First-principles data

tetragonal CsKAgBiI2Br4 (I-4m2) by WC (remark: doubtful: it includes the strain energy of another functional's geometry) => energy of formation -1.11 eV/atom
(100)-oriented tetragonal MgTaNbO6 surface (P-42_1m), 9.5 Å slab by PET-OMat-S (machine-learned potential) => surface energy 0.87 J/m2
tetragonal Nb2HfO6 (P4_2/mnm) by GGA-PBEsol => volume 11.9 Å³/atom
tetragonal tungsten disilicide, gallium on the silicon site, sublattice concentration 1/18 by revPBE => substitution energy 0.62 eV
B20 RuGe (P213), (001) surface, 4.8 Å film by GGA-PBE (remark: doubtful: it includes the strain energy of another functional's geometry) => surface energy 1.19 J/m2
monoclinic TiSn2O6 (C2) by GGA-PBEsol => volume 12.8 Å³/atom
orthorhombic SnSi5Ge6 (Pmm2), antimony on the germanium site (site 4 of 4), sublattice concentration 1/12 by GGA-PBEsol (remark: doubtful) => substitution energy 0.77 eV
trigonal In4GaAlN6 (P3m1) by GFN1-xTB (tight binding) => bulk modulus 82 GPa
tetragonal Ca4AlBi (P4mm), strontium on the calcium site (5-fold site), sublattice concentration 1/16 by GGA-PBE (remark: doubtful) => density of states within about 0.4 eV of the Fermi level 0.679 states/eV per atom
(11-20)-oriented rhombohedral InGaS3 surface (R3c), 6.4 Å slab by GGA-PBE => surface energy 0.27 J/m2
Nb2AlC MAX phase (P63/mmc), Ga substituting for Al, 25% Ga by RPBE => density of states within about 0.4 eV of the Fermi level 0.391 states/eV per atom
CsRbH2 (P4/mmm) by GGA-PBE => mean electronic relative permittivity 3.006, long-wavelength refractive index (mean over directions) 1.734
(11-20)-oriented trigonal CdZnS2 surface (P3m1), 7.9 Å slab by GGA-PBEsol => electron affinity 3.98 eV
BiSbSe2Te, neutral selenium vacancy (next to 1 Bi and 2 Sb) in a sheet, supercell size: 20 atoms by GGA-PBEsol (remark: doubtful) => electron affinity 4.63 eV
Ge2Sb4Se3Te5, neutral Te vacancy (site 1 of 5) in a sheet, 28-atom cell by HSE06@PBE (remark: doubtful) => ionization energy 5.53 eV
Mg2CdO3 (P-3m1), (10-10) surface, 10.6 Å film by r²SCAN => theoretical band gap 0.00 eV
orthorhombic CdAl2S2O2 (Imma) by WC (remark: doubtful: it includes the strain energy of another functional's geometry) => energy of mixing from CdAl2O4 and CdAl2S4 in the Fd-3m structure 189.6 meV/atom
(10-10)-oriented trigonal Mn3FeTe4 surface (P-3m1), 10.6 Å slab by GGA-PBEsol => density of states within about 0.2 eV of the Fermi level 0.792 states/eV per atom, spin polarisation near the Fermi level -8.85 %, largest spin moment on one atom 3.696 μB
(100)-oriented orthorhombic copper germanium selenide surface, 4.0 Å slab by PBE+D3(BJ) (remark: doubtful: it includes the strain energy of another functional's geometry) => surface energy 0.50 J/m2
CdZn2S2Se (Imm2), (100) surface, 6.0 Å film by GGA-PBE => mean distance to the nearest neighbour 2.380 Å, distance between the film's outermost nuclei 4.572 Å, shortest distance between two atoms 2.313 Å
ZrGeO4 (I-4m2), (100) surface, 3.8 Å film by HSE => ionization energy 8.92 eV
monoclinic TaNbV2O10 (Pm) by r²SCAN => volume 15.2 Å³/atom
rhombohedral Sb2Se2Te (R-3m), free-standing 2D crystal, 1 layer thick by PET-OMat-S+D3(BJ) (machine-learned potential) => energy of formation -0.13 eV/atom
monoclinic In6P2SbAs3 (Pm) by GGA-PBEsol => energy of formation -0.16 eV/atom
orthorhombic sodium selenate (Fddd) by GGA-PBEsol => mean electronic relative permittivity 2.516, long-wavelength refractive index (mean over directions) 1.586; vs measured: refractive index 1.506 (powder, at 589 nm, least principal value, grain immersion)
(110)-oriented tetragonal RuCoAl2 surface (P4/mmm), 6.2 Å slab by DFT-LDA => work function 5.05 eV
(010)-oriented orthorhombic FeCoB2 surface (Amm2), 8.6 Å slab by GGA-PBE => surface energy 3.18 J/m2
(100)-oriented tetragonal In3GaTe4 surface (I-42m), 8.3 Å slab by SevenNet-l3i5 (machine-learned potential) => surface energy 0.07 J/m2
(010)-oriented orthorhombic ZrTa4C5 surface (Immm), 6.8 Å slab by GGA-PBE => density of states within about 0.2 eV of the Fermi level 0.364 states/eV per atom
hexagonal NbWSe4 (P-6m2), neutral tungsten vacancy, 24-site supercell, all Δμ = 0 relative to the elemental phases by rev-vdW-DF2 (remark: doubtful: it includes the strain energy of another functional's geometry) => defect formation energy 4.36 eV
rhombohedral IrCo6 (R-3) by GGA-PBEsol => volume 10.9 Å³/atom
orthorhombic CuSn4 (Ccce) by rev-vdW-DF2 (remark: doubtful: it includes the strain energy of another functional's geometry) => energy of formation -0.01 eV/atom